Relaxed structures from a DFT study of C on Ga's site in GaP (F-43m)

They can include metastable forms and reference structures, such as a clean host or a free molecule. Learned potentials proposed many of the starting structures, and made any amorphous part.

A periodic cell (CGa26P27, charge -3, net moment 2 μB), relaxed in HSE06:
54
Lattice="-8.178 0 8.178 0 8.178 8.178 -8.178 8.178 0" pbc="T T T"
P -6.81 6.857 4.035
P -9.529 9.56 4.036
P -4.11 4.098 4.071
Ga -2.756 2.686 5.421
Ga -5.502 5.465 5.43
Ga -8.185 8.198 5.42
P -6.815 4.074 6.827
P -9.548 6.828 6.809
P -4.106 6.804 6.795
P -12.317 9.557 6.823
P -6.807 9.556 6.804
P -9.579 12.249 6.777
C -0.451 7.525 7.736
Ga -2.744 5.442 8.176
Ga -8.178 5.453 8.18
Ga -10.935 8.198 8.172
Ga -5.434 8.189 8.18
Ga -8.191 10.925 8.167
Ga -13.666 10.896 8.275
P -9.43 15.071 9.2
P -15.088 9.504 9.444
P -9.533 4.078 9.542
P -12.32 6.856 9.545
P -4.058 9.554 9.528
P -6.821 12.282 9.538
P -6.801 6.819 9.555
P -9.551 9.553 9.553
P -12.259 12.277 9.576
Ga -8.221 13.728 10.8
Ga -10.796 16.283 10.784
Ga -10.927 5.466 10.858
Ga -8.177 8.185 10.927
Ga -13.66 8.331 10.872
Ga -16.258 10.903 10.864
Ga -5.464 10.881 10.894
Ga -10.881 10.945 10.962
Ga -13.579 13.67 10.956
P -9.564 6.805 12.257
P -12.208 9.549 12.332
P -6.822 9.545 12.301
P -14.96 12.281 12.279
P -9.474 12.295 12.29
P -12.239 15.091 12.282
Ga -8.178 5.449 13.619
Ga -10.925 13.631 13.603
Ga -10.816 8.214 13.725
Ga -13.573 10.952 13.656
Ga -13.741 16.268 13.739
Ga -8.243 10.786 13.768
P -12.25 12.314 15.057
P -15.337 15.077 15.116
P -9.285 9.147 15.264
Ga -10.776 10.803 16.276
Ga -13.742 13.734 16.31

A periodic cell (CGa26P27, charge +1), relaxed in DD-RSH-CAM:
54
Lattice="-8.178 0 8.178 0 8.178 8.178 -8.178 8.178 0" pbc="T T T"
Ga -2.677 2.682 0.037
Ga -5.491 5.495 0.033
Ga -2.681 0.044 2.681
Ga -5.448 2.73 2.73
Ga -0.035 2.683 2.679
Ga -2.731 5.448 2.732
Ga -8.147 5.494 2.687
Ga -5.493 8.151 2.685
P -4.088 4.086 4.09
P -6.812 6.816 4.099
P -9.534 9.54 4.102
Ga -2.729 2.73 5.449
Ga -5.446 5.448 5.447
Ga -5.497 0.044 5.497
Ga -8.143 2.683 5.499
Ga -0.031 5.495 5.491
Ga -8.174 8.176 5.465
Ga -2.683 8.152 5.495
P -6.817 4.101 6.817
P -9.543 6.813 6.813
P -4.097 6.818 6.813
P -12.253 9.539 6.822
P -6.812 9.544 6.814
P -9.537 12.257 6.817
Ga -5.5 2.682 8.141
Ga -2.686 5.496 8.144
Ga -8.178 5.466 8.178
Ga -10.891 8.176 8.182
Ga -5.464 8.176 8.175
Ga -8.177 10.893 8.179
C -8.175 16.334 8.181
P -15.205 9.33 9.327
P -9.337 15.203 9.335
P -9.538 4.101 9.539
P -12.257 6.817 9.544
P -6.812 6.813 9.544
P -9.542 9.544 9.544
P -4.101 9.54 9.535
P -12.266 12.269 9.532
P -6.816 12.257 9.541
Ga -8.181 8.177 10.892
Ga -10.905 10.911 10.903
Ga -13.624 13.633 10.909
P -9.542 6.818 12.259
P -12.267 9.54 12.267
P -6.821 9.541 12.256
P -14.999 12.269 12.268
P -9.534 12.27 12.266
P -12.266 15.011 12.268
Ga -13.629 10.911 13.63
Ga -10.91 13.633 13.625
P -12.267 12.27 15.003
P -9.325 9.329 15.21
P -15.196 15.202 15.2

A periodic cell (CGa26P27, net moment 1 μB), relaxed in DD-RSH-CAM:
54
Lattice="-8.178 0 8.178 0 8.178 8.178 -8.178 8.178 0" pbc="T T T"
Ga -2.649 2.626 0.049
Ga -5.526 5.507 0.025
Ga -0.055 2.627 2.636
Ga -5.528 8.124 2.649
Ga -2.735 5.435 2.729
P -4.093 4.073 4.085
P -6.854 6.776 4.059
P -9.564 9.484 4.057
Ga -5.441 5.473 5.432
Ga -8.186 8.154 5.439
Ga -10.864 10.909 5.428
Ga -5.476 0.028 5.471
Ga -8.15 2.676 5.481
Ga -0.036 5.507 5.518
Ga -2.66 8.122 5.52
Ga -5.465 10.882 5.456
P -6.799 4.095 6.787
P -9.555 6.786 6.803
P -4.069 6.777 6.847
P -6.827 9.512 6.816
P -12.237 9.552 6.789
P -9.561 12.28 6.849
C -7.925 0.203 7.922
Ga -5.489 2.677 8.135
Ga -8.169 5.444 8.159
Ga -10.898 8.174 8.161
Ga -5.453 8.156 8.176
Ga -8.181 10.896 8.174
Ga -10.917 13.61 8.283
P -15.167 9.352 9.242
P -9.541 4.091 9.531
P -12.256 6.802 9.53
P -6.813 6.786 9.548
P -9.553 9.538 9.541
P -9.513 15.024 9.5
P -4.072 9.483 9.558
P -12.335 12.188 9.568
P -6.854 12.28 9.553
Ga -8.172 8.177 10.888
Ga -10.941 10.861 10.933
Ga -5.441 10.908 10.86
Ga -13.674 13.572 10.935
Ga -8.29 13.612 10.904
Ga -10.922 16.225 10.91
P -9.536 6.805 12.249
P -6.799 9.548 12.235
P -12.294 9.474 12.286
P -15.059 12.214 12.284
P -9.576 12.193 12.325
P -12.333 14.937 12.321
Ga -10.946 13.575 13.661
P -12.291 12.215 15.05
P -15.144 15.274 15.135
P -9.258 9.345 15.166

A periodic cell (CGa26P27, charge -2, net moment 1 μB), relaxed in DD-RSH-CAM:
54
Lattice="-8.178 0 8.178 0 8.178 8.178 -8.178 8.178 0" pbc="T T T"
Ga -2.624 2.599 0.03
P -6.825 6.853 4.039
P -4.113 4.084 4.068
P -9.524 9.56 4.051
Ga -2.753 2.691 5.424
Ga -5.509 5.449 5.413
Ga -8.188 8.192 5.432
Ga -0.017 5.466 5.451
Ga -2.719 8.161 5.463
Ga -8.149 2.593 5.557
P -6.799 4.066 6.835
P -9.536 6.82 6.821
P -4.131 6.793 6.784
P -6.813 9.548 6.811
P -12.302 9.559 6.83
P -9.578 12.253 6.78
C -0.502 7.644 7.689
Ga -8.177 5.438 8.179
Ga -2.738 5.46 8.159
Ga -10.923 8.194 8.17
Ga -5.451 8.173 8.176
Ga -8.194 10.922 8.161
Ga -13.644 10.894 8.287
P -9.443 15.136 9.176
P -15.091 9.507 9.443
P -12.313 6.85 9.53
P -9.543 9.548 9.544
P -6.827 12.287 9.526
P -9.523 4.069 9.559
P -6.806 6.803 9.553
P -4.08 9.508 9.567
P -12.243 12.294 9.576
Ga -8.23 13.746 10.795
Ga -10.786 16.278 10.828
Ga -10.943 5.449 10.853
Ga -8.181 8.174 10.911
Ga -13.676 8.302 10.854
Ga -16.246 10.899 10.89
Ga -10.881 10.93 10.941
Ga -5.473 10.891 10.887
Ga -13.58 13.666 10.955
P -9.571 6.794 12.232
P -6.787 9.504 12.283
P -12.245 9.554 12.294
P -14.959 12.299 12.297
P -9.477 12.255 12.302
P -12.22 15.043 12.307
Ga -10.897 13.608 13.632
Ga -13.593 10.934 13.656
Ga -13.7 16.269 13.752
P -9.395 9.187 15.148
P -12.225 12.259 15.056
P -15.355 15.142 15.105
Ga -13.734 13.748 16.298

A periodic cell (CGa26P27, charge -3), relaxed in DD-RSH-CAM:
54
Lattice="-8.178 0 8.178 0 8.178 8.178 -8.178 8.178 0" pbc="T T T"
Ga -5.431 2.726 2.746
Ga -8.159 5.509 2.715
P -9.523 9.567 4.035
P -4.072 4.119 4.107
P -6.776 6.873 4.078
Ga -10.934 5.538 5.421
Ga -8.169 8.227 5.429
Ga -10.913 10.857 5.444
Ga -8.194 13.588 5.442
Ga -8.264 2.767 5.522
Ga -5.427 5.52 5.471
P -6.796 4.136 6.822
P -9.536 6.867 6.817
P -4.046 6.863 6.84
P -12.321 9.565 6.832
P -6.798 9.581 6.82
P -9.577 12.231 6.782
C -8.594 14.998 7.76
Ga -10.835 2.769 8.094
Ga -13.637 5.51 8.195
Ga -8.166 5.495 8.188
Ga -10.926 8.225 8.185
Ga -5.415 8.227 8.194
Ga -8.173 10.957 8.184
Ga -10.917 13.589 8.166
Ga -13.724 10.869 8.269
P -9.353 14.886 9.275
P -15.152 9.402 9.381
P -4.037 9.601 9.529
P -9.531 4.137 9.561
P -12.277 6.874 9.58
P -6.798 6.866 9.559
P -9.536 9.579 9.557
P -12.302 12.268 9.56
P -6.778 12.278 9.574
Ga -16.263 10.87 10.811
Ga -10.778 16.31 10.763
Ga -10.886 5.519 10.929
Ga -8.162 8.228 10.942
Ga -13.668 8.349 10.866
Ga -10.911 10.944 10.946
Ga -13.597 13.677 10.939
P -14.975 12.27 12.235
P -9.516 6.861 12.308
P -12.198 9.53 12.335
P -6.826 9.603 12.32
P -9.54 12.348 12.27
P -12.272 15.135 12.262
Ga -13.587 10.943 13.622
Ga -10.73 8.287 13.802
Ga -13.77 16.309 13.756
P -12.263 12.347 14.994
P -9.336 9.534 15.202
P -15.258 14.885 15.181

A periodic cell (CGa26P27, charge -1, net moment 2 μB), relaxed in DD-RSH-CAM:
54
Lattice="-8.178 0 8.178 0 8.178 8.178 -8.178 8.178 0" pbc="T T T"
Ga -2.652 2.619 0.036
P -6.821 6.839 4.046
P -4.109 4.084 4.07
P -9.529 9.55 4.051
Ga -2.755 2.689 5.424
Ga -5.503 5.44 5.421
Ga -8.19 8.183 5.43
Ga -8.143 2.616 5.531
Ga -0.015 5.476 5.465
Ga -2.71 8.16 5.472
P -6.806 4.062 6.835
P -9.543 6.813 6.812
P -4.121 6.791 6.785
P -12.304 9.548 6.827
P -6.818 9.545 6.801
P -9.572 12.249 6.783
C -0.321 7.837 7.865
Ga -8.184 5.438 8.174
Ga -2.718 5.473 8.16
Ga -10.924 8.182 8.167
Ga -5.461 8.168 8.166
Ga -8.195 10.909 8.163
Ga -13.643 10.89 8.263
P -9.433 15.166 9.248
P -12.308 6.839 9.536
P -6.811 6.798 9.547
P -15.073 9.496 9.461
P -9.554 9.544 9.541
P -6.831 12.282 9.524
P -9.523 4.063 9.552
P -4.098 9.513 9.553
P -12.235 12.298 9.56
Ga -8.213 13.721 10.813
Ga -10.831 16.31 10.837
Ga -10.935 5.441 10.857
Ga -8.191 8.168 10.899
Ga -13.664 8.27 10.869
Ga -16.271 10.892 10.891
Ga -10.885 10.929 10.934
Ga -5.472 10.899 10.888
Ga -13.593 13.654 10.942
P -9.572 6.792 12.241
P -12.239 9.549 12.296
P -6.803 9.511 12.262
P -14.974 12.299 12.302
P -9.485 12.258 12.293
P -12.236 15.031 12.295
Ga -10.905 13.609 13.627
Ga -13.6 10.93 13.65
Ga -13.695 16.305 13.706
P -12.24 12.261 15.048
P -15.283 15.169 15.11
P -9.378 9.251 15.163
Ga -13.72 13.722 16.32

A periodic cell (CGa26P27, charge -1), relaxed in DD-RSH-CAM:
54
Lattice="-8.178 0 8.178 0 8.178 8.178 -8.178 8.178 0" pbc="T T T"
Ga -2.619 2.613 0.037
Ga -10.789 8.187 2.648
Ga -2.768 5.436 2.669
P -6.814 6.852 4.047
P -4.114 4.08 4.066
P -9.503 9.571 4.067
Ga -2.759 2.691 5.42
Ga -5.513 5.434 5.411
Ga -0.05 5.457 5.44
Ga -8.178 8.184 5.44
Ga -10.894 5.445 5.461
Ga -2.724 8.146 5.457
Ga -8.144 2.612 5.56
Ga -13.706 8.185 5.567
P -6.8 4.067 6.846
P -9.53 6.823 6.827
P -4.136 6.785 6.771
P -6.81 9.553 6.807
P -9.582 12.238 6.775
P -12.289 9.569 6.854
C -0.465 7.656 7.713
Ga -2.741 5.456 8.127
Ga -8.174 5.444 8.184
Ga -10.916 8.183 8.179
Ga -5.457 8.164 8.158
Ga -8.202 10.907 8.156
Ga -13.632 10.919 8.302
P -9.434 15.114 9.173
P -12.309 6.853 9.543
P -15.06 9.527 9.475
P -4.094 9.513 9.543
P -9.55 9.551 9.548
P -6.831 12.26 9.525
P -9.512 4.068 9.56
P -6.803 6.812 9.553
P -12.223 12.318 9.587
Ga -8.189 13.721 10.812
Ga -8.198 8.163 10.9
Ga -13.66 8.302 10.875
Ga -16.232 10.921 10.904
Ga -10.877 10.933 10.945
Ga -5.469 10.892 10.889
Ga -13.584 13.679 10.951
P -9.586 6.787 12.224
P -6.814 9.512 12.263
P -12.231 9.561 12.305
P -14.946 12.319 12.316
P -9.48 12.265 12.303
P -12.226 15.056 12.307
Ga -13.588 10.934 13.66
P -9.39 9.174 15.147
P -12.229 12.268 15.055
P -15.358 15.114 15.103
Ga -13.72 13.722 16.346

A periodic cell (CGa26P27, charge -3, net moment 2 μB), relaxed in DD-RSH-CAM:
54
Lattice="-8.178 0 8.178 0 8.178 8.178 -8.178 8.178 0" pbc="T T T"
P -6.81 6.859 4.031
P -9.529 9.562 4.032
P -4.111 4.098 4.07
Ga -2.757 2.684 5.42
Ga -5.503 5.465 5.428
Ga -8.186 8.198 5.418
P -6.814 4.073 6.826
P -9.547 6.828 6.809
P -4.107 6.805 6.793
P -12.321 9.559 6.824
P -6.807 9.556 6.804
P -9.58 12.249 6.775
C -0.453 7.526 7.734
Ga -8.178 5.45 8.18
Ga -2.742 5.445 8.176
Ga -10.937 8.198 8.171
Ga -5.432 8.19 8.182
Ga -8.19 10.926 8.168
Ga -13.673 10.891 8.28
P -9.426 15.079 9.203
P -15.105 9.484 9.428
P -9.534 4.076 9.543
P -12.324 6.857 9.545
P -4.052 9.558 9.527
P -6.819 12.287 9.539
P -6.801 6.819 9.556
P -9.551 9.553 9.553
P -12.258 12.277 9.574
Ga -8.225 13.731 10.801
Ga -10.794 16.282 10.785
Ga -10.929 5.466 10.857
Ga -8.175 8.186 10.929
Ga -13.664 8.335 10.867
Ga -16.253 10.897 10.858
Ga -5.465 10.878 10.894
Ga -10.879 10.944 10.964
Ga -13.577 13.67 10.957
P -9.566 6.806 12.256
P -12.207 9.546 12.332
P -6.823 9.548 12.307
P -14.961 12.281 12.28
P -9.467 12.293 12.292
P -12.236 15.092 12.285
Ga -8.177 5.453 13.621
Ga -10.923 13.627 13.605
Ga -10.814 8.215 13.726
Ga -13.571 10.951 13.658
Ga -13.741 16.267 13.741
Ga -8.248 10.784 13.774
P -12.247 12.311 15.063
P -15.334 15.086 15.12
P -9.282 9.149 15.266
Ga -10.77 10.801 16.272
Ga -13.74 13.736 16.305

A periodic cell (CGa26P27, atomic moments summing to 0.5 μB), relaxed in r2SCAN with forces of up to 0.21 eV/Å left:
54
Lattice="-8.178 0 8.178 0 8.178 8.178 -8.178 8.178 0" pbc="T T T"
Ga -2.624 2.667 0.045
Ga -2.627 0.049 2.657
Ga -5.435 2.73 2.713
Ga -8.126 5.532 2.663
P -4.084 4.084 4.08
P -6.782 6.855 4.072
P -9.484 9.565 4.068
Ga -2.727 2.7 5.425
Ga -10.873 5.465 5.45
Ga -5.459 5.453 5.431
Ga -8.161 8.188 5.447
Ga -5.502 0.058 5.527
Ga -8.103 2.664 5.532
Ga -0.019 5.473 5.46
Ga -2.684 8.154 5.474
P -6.77 4.087 6.845
P -9.516 6.826 6.825
P -4.095 6.803 6.793
P -12.263 9.568 6.847
P -6.792 9.553 6.802
P -9.544 12.239 6.785
C -0.262 7.86 7.894
Ga -2.69 5.471 8.129
Ga -13.671 5.526 8.207
Ga -8.159 5.453 8.18
Ga -10.892 8.19 8.179
Ga -5.445 8.178 8.163
Ga -8.172 10.901 8.164
Ga -13.6 10.93 8.264
P -9.392 15.13 9.243
P -6.792 6.816 9.542
P -14.99 9.546 9.516
P -9.527 9.549 9.544
P -4.077 9.535 9.53
P -6.806 12.258 9.532
P -9.494 4.085 9.566
P -12.264 6.848 9.554
P -12.194 12.331 9.57
Ga -10.908 5.446 10.88
Ga -8.17 8.174 10.895
Ga -13.607 8.268 10.902
Ga -16.246 10.931 10.91
Ga -10.857 10.939 10.923
Ga -13.577 13.681 10.926
P -9.545 6.802 12.243
P -6.8 9.541 12.25
P -12.192 9.574 12.315
P -14.931 12.33 12.315
P -9.475 12.28 12.284
P -12.225 15.05 12.292
Ga -13.578 10.939 13.653
P -12.221 12.289 15.03
P -15.263 15.143 15.126
P -9.348 9.258 15.159
